## trigonal Pd4Au3Ag2Sn3 (P-3m1, #164), -2.4% (11-20) biaxial strain
PET-OMat-S (machine-learned potential) results
volume: 17.8 Å³/atom

## ZrSn3S8 (Pm), on the lattice of TiSn3S8
DFT-HSE06 results
calculated band gap: 0.94 eV

## trigonal In2Al4N5Sb (P3m1, #156), under 3 GPa
DFT (LDA) results
calculated band gap: 0.00 eV

## CdSnSb2 (P3m1), +1% uniaxial strain along [0001]
DFT-PBEsol results
lattice constant a: 4.586 Å
lattice constant c: 7.544 Å
density: 5.737 g/cm³
mean distance to the nearest neighbour: 2.786 Å
shortest distance from Cd to its first shell of neighbours: 2.725 Å
longest distance from Cd to its first shell of neighbours: 2.899 Å

## orthorhombic Pd2Ni5 (Immm, #71)
EAM (force field) results
volume: 12.2 Å³/atom

## rhombohedral InB3P2Sb2 (R3m, #160)
DFT-r2SCAN results
density: 5.159 g/cm³
mean distance to the nearest neighbour: 2.129 Å
lattice constant a: 3.695 Å
lattice constant c: 36.98 Å
mean distance from the B site to its 4 nearest neighbours: 2.204 Å

## R-MnO2
PBE+D3(BJ) results
remark: not the ground state
volume: 10.1 Å³/atom
experiment: volume 9.85 Å³/atom (diffraction)

## monoclinic Co4Ni4Si3Ge (Pm, #6), [010] axis strained uniaxially by +1%
DFT-PBE results
lattice constant a: 4.996 Å
lattice constant b: 3.769 Å
lattice constant c: 7.075 Å
density: 7.820 g/cm³
mean distance to the nearest neighbour: 2.323 Å
shortest distance from Si to its first shell of neighbours: 2.255 Å

## orthorhombic Be2ZnF6 (C222, #21)
HSE06@PBE results
calculated band gap: 8.40 eV

## monoclinic GeSi5N8 (Pm, #6), [010] axis strained uniaxially by +1%
GFN1-xTB (tight binding) results
hole mass (harmonic mean over directions): 1.817 m_e
energy relative to the unstrained cell: 1.127 meV/atom
uniaxial stress, positive in tension: 3.092 GPa

## IrAl3 (R-3m), -2.4% uniaxial strain along [1-100], other dimensions held
DFT-r2SCAN results
density of states within about 0.2 eV of the Fermi level: 0.351 states/eV per atom
energy relative to the unstrained cell: 6.791 meV/atom
uniaxial stress, positive in tension: -6.277 GPa

## orthorhombic TaRh2CuAl8 (Cmmm, #65)
DFT-r2SCAN results
density of states within about 0.4 eV of the Fermi level: 0.372 states/eV per atom

## hexagonal RhPtCu6 (P-6m2, #187)
DFT-PBEsol results
volume: 12.2 Å³/atom

## trigonal Al3AsSb2 (P3m1, #156)
DFT-PBEsol results
remark: doubtful: the gap is so narrow that the bands may be inverted
hole mass (harmonic mean over directions): 0.235 m_e

## KNbO3 (P4mm)
DFT-PBEsol results
volume: 12.8 Å³/atom
experiment: volume 12.98 Å³/atom (diffraction)

## rhombohedral LiAgTa2O6 (R3, #146)
DFT-PBE results
calculated smallest direct gap: 2.410 eV

## cubic Mo6PtAl (Pm-3, #200)
DFT-PBE results
remark: doubtful: it includes the strain energy of another functional's geometry
formation energy: -0.18 eV/atom

## trigonal InGaSb2 (P3m1, #156), [1-100] axis strained uniaxially by +1%
DFT-PBE results
lattice constant a: 4.562 Å
lattice constant c: 7.468 Å
density: 5.316 g/cm³
mean distance to the nearest neighbour: 2.747 Å
shortest distance from In to its first shell of neighbours: 2.825 Å
longest distance from In to its first shell of neighbours: 2.874 Å

## tetragonal Cu2Te (I4_1/amd, #141)
DFT-PBE results
formation energy: 0.19 eV/atom
experiment: Cu2Te (phase not stated): formation enthalpy -10 kcal/mol (298 K)

## trigonal K2Sn2CS (P3m1, #156)
DFT-PBEsol results
density of states within about 0.2 eV of the Fermi level: 0.726 states/eV per atom

## rhombohedral SnGeTe2 (R-3m, #166), +2% (11-20) biaxial strain
optB88-vdW results
remark: doubtful: so small a gap may close between the k-points
calculated band gap: 0.07 eV

## tetragonal SrSnSi2 (P4/mmm, #123), under 0.5 GPa
DFT-r2SCAN results
volume: 22.8 Å³/atom

## SnSSe, sheet
revPBE results
calculated smallest direct gap: 0.557 eV

## SnSiO4 (I-4), +1% biaxial strain in the (110) plane
PBE+D3(BJ) results
volume: 17.5 Å³/atom